First-principles data

| Formula | Space group | System | Method | Remark | Result | observed |
|---|---|---|---|---|---|---|
| Ag2SnTe3 | Imm2 | - | r2SCAN+rVV10 | - | bulk modulus B 43 GPa | - |
| scandium zirconium nitride Sc4ZrN5 | Immm, #71 | - | r2SCAN meta-GGA | - | γ (most stable face and termination) 1.44 J/m²; Φ (lowest-energy face, lowest-energy termination) 2.37 eV | - |
| L12 Pd3Sc | Pm-3m, #221 | (221) surface | r2SCAN meta-GGA | - | surface energy σ 1.78 J/m² | - |
| strontium titanium nitride SrTi3N | P4/mmm, #123 | - | r2SCAN meta-GGA | - | theoretical band gap Eg 0.00 eV | - |
| Zr-Ni-Sn compound Zr5NiSn3 | P6_3/mcm, #193 | - | r2SCAN meta-GGA | - | bulk modulus B 117 GPa | - |
| Ba-In compound BaIn4 | I4/mmm, #139 | (110) surface | r2SCAN meta-GGA | - | surface energy σ 0.58 J/m² | - |
| Fe-Ni-Zn compound Fe3Ni6Zn | P2_1/m, #11 | - | r2SCAN meta-GGA | - | crystal density 8.72 g/cm3; formation energy with respect to competing phases 34 meV/atom; cohesive energy 4.45 eV atom⁻¹; density of states at the Fermi level 0.59 per eV per atom | - |
| Na4ThMo4O16 | I41/a | - | r2SCAN meta-GGA | - | crystal density 4.15 g/cm3; formation energy with respect to competing phases -7 meV/atom; cohesive energy 5.60 eV atom⁻¹ | - |
| rock-salt BaSe | Fm-3m | - | r2SCAN+rVV10 | - | bulk modulus B 41 GPa | bulk modulus = 43.4 GPa |
| Sc4GeTe3 | Cmmm, #65 | (201) surface | RPBE | - | Ead of N using RPBE -0.48 eV | - |
| Sr2MgUO6 | P21/c | - | r2SCAN meta-GGA | - | crystal density 6.42 g/cm3; formation energy with respect to competing phases 9 meV/atom; cohesive energy 6.09 eV atom⁻¹ | - |
| Ca2GeO4 | Pbam | (111) surface | band alignment in G0W0 (on r2SCAN's bands) | about 1.6 eV more on a face of like energy | G0W0 ionization potential 6.96 eV; G0W0 electron affinity of the most stable surface 1.61 eV | - |
| HfAl12Sr7O24Se2 | Cm, #8 | - | r2SCAN meta-GGA | - | crystal density 3.45 g/cm3; formation energy with respect to competing phases 82 meV/atom; cohesive energy 6.10 eV atom⁻¹ | - |
| titanium aluminum hydride Ti3AlH | Pm-3m, #221 | (111) surface | r2SCAN meta-GGA | - | surface energy σ 1.99 J/m² | - |
| potassium lanthanum telluride KLaTe2 | R-3m, #166 | - | HSE06 hybrid DFT | - | theoretical band gap Eg 2.20 eV | - |
| hcp Hf | P63/mmc | (10-13) surface | r2SCAN meta-GGA | - | workfunction 3.49 eV | Hf (hcp, P63/mmc): work function = 3.9 eV (photoemission) |
| powellite (MoCaO4) | - | - | r2SCAN meta-GGA | - | bulk modulus B 85 GPa | bulk modulus = 81 GPa (powellite, single crystal, 298 K, adiabatic) |
| cubic Zr2C | - | - | r2SCAN meta-GGA | - | E_form -0.74 eV atom⁻¹ | - |
| barium cobalt manganese oxide Ba5Co4MnO14 | P2_1, #4 | - | r2SCAN+U | - | theoretical band gap Eg 0.71 eV | - |
| Fe-Ga compound Fe2Ga3 | P-3m1, #164 | - | r2SCAN meta-GGA | the magnetic order is undecided | net magnetic moment μ 0.00 μB/atom | - |
| magnesium bismuth antimonide Mg3BiSb | P3m1, #156 | - | the study of doping limits (r2SCAN, against HSE06's band edges) | - | upper limit of the Fermi level under n-type doping, measured down from the CBM -0.374 eV | - |
| rubidium dysprosium cadmium selenide RbDyCdSe3 | Cmcm, #63 | - | HSE06 hybrid DFT | 4f levels left out | theoretical smallest direct band-gap energy Eg,dir 3.00 eV; theoretical Eg^SOC 2.88 eV | - |
| molybdenum nitride MoN2 | P-6m2, #187 | polonium incorporated on the nitrogen sublattice | the study of a defect (r2SCAN, against HSE06's band edges) | - | defect formation energy at mid-gap under the most favorable growth conditions 11.68 eV | - |
| manganese zirconium oxide MnZrO3 | R-3, #148 | (0001) surface | r2SCAN meta-GGA | - | IP 4.47 eV | - |